DFT results

formula  symmetry  system  theory  remark  result  lab value
indium nitride  F-43m  -  LAK  -  volume per atom 16 A^3/atom  InN (P63mc): volume 15.39 Å³/atom (diffraction)
Mo2AsP  Imm2  same cell size and shape as Ta2AsP  hybrid DFT (HSE06)  -  electronic DOS in a window of about ±0.2 eV centered on the Fermi energy 0.499 states/eV per atom; ⟨v_F⟩ 4.445 10⁵ m/s  -
orthorhombic perovskite lanthanum gallate  -  -  DFT (r2SCAN)  -  lowest optical-branch frequency at the BZ center (negative for an imaginary mode) 65.57 cm^-1; direction-averaged optical dielectric constant 4.632; long-wavelength index of refraction (isotropic average) 2.152  -
CsAlSe2  Ama2  -  RS-DDH  -  computed minimum vertical band gap 4.743 eV  -
BaSc2AgZn  I4mm  -  hybrid DFT (HSE06)  without LO-TO splitting  highest optical phonon frequency at Γ 175 cm^-1  -
NaLi3Be2S4  Cm  external pressure of 4 GPa  DFT-PBEsol  without LO-TO splitting  highest optical phonon frequency at Γ 635 cm^-1  -
Sc5SbBi4  Immm  -  PET-OMAD-S (machine-learned potential)  -  lowest optical-branch frequency at the BZ center (negative for an imaginary mode) 43.27 cm^-1  -
Ag2HgBr2I2  P1  +1.5% equibiaxial strain in (010), other strain components zero  revM11  -  computed energy band gap 6.7 eV  -
mercurous fluoride  I4/mmm  external pressure of 8 GPa  r2SCAN+D3(BJ)  -  lowest optical-branch frequency at the BZ center (negative for an imaginary mode) 43.79 cm^-1  -
Mg2SnGeN4  Pmn21  -1% uniaxial strain along [100]  DD-RSH-CAM  -  computed minimum vertical band gap 3.358 eV  -
MgZn4O5  C2/m  -  DFT-PBEsol  -  volume per atom 10 A^3/atom  -
TiPt6Pd  P4/mmm  external pressure of 15 GPa  DFT (r2SCAN)  -  lattice parameter a 5.458 Å; unit-cell parameter c 3.847 Å; density 19.20 g/cm³; mean distance to the closest neighbouring atom 2.704 Å; shortest Pt nearest-neighbour distance 2.687 Å; longest center-to-vertex distance in the Pt coordination polyhedron 2.771 Å  -